First-principles data

Zn3S2Te [P3m1, no. 156] was studied in DFT-r2SCAN, where its volume equals 22.4 Å³/atom. Within DFT-PBEsol, Y2O3 [Pbcn] (at 5 GPa) is found to have a volume of 13.4 Å³/atom. Experiment gives Y2O3 (Ia-3) at ambient pressure a volume of 14.87 Å³/atom (diffraction). Within DFT (LDA), In5AlAs6 [P3m1] is found to have a volume of 26.4 Å³/atom. Within rMS-RPBEl, CaCuNiP2 [I-4m2, no. 119] is found to have a volume of 14.9 Å³/atom. Within MACE-MPA-0 (machine-learned potential), LaInSiGe [P3m1, no. 156] is found to have a volume of 24.5 Å³/atom. Rb2TiBr2Cl4 [I4/mmm] was studied in DFT-PBEsol, where its volume equals 28.6 Å³/atom. Within DFT-r2SCAN, ordered In0.5Ga0.5Sb0.5P0.5 [Cm, no. 8] is found to have a volume of 27.0 Å³/atom. Within r²SCAN+rVV10, CsAuC2 [P4/mmm] is found to have a volume of 28.8 Å³/atom. Within DFT (LDA), NbRh [P4/mmm] (+0.8% biaxial strain in the (100) plane) is found to have a volume of 15.2 Å³/atom. Experiment gives unstrained NbRh (P4/mmm) a volume of 15.38 Å³/atom (diffraction). C49 TiSi2 [Cmcm, no. 63] (+1.5% [001] uniaxial strain) was studied in DFT-PBEsol, where its volume equals 14.0 Å³/atom. As measured, unstrained TiSi2 (Fddd) has a volume of 14.14 Å³/atom (diffraction). In3AlP4 [Pmm2] was studied in SCAN+rVV10, where its volume equals 24.0 Å³/atom. Within SCAN+rVV10, MgLu2SiO6 [R-3, no. 148] is found to have a volume of 9.9 Å³/atom.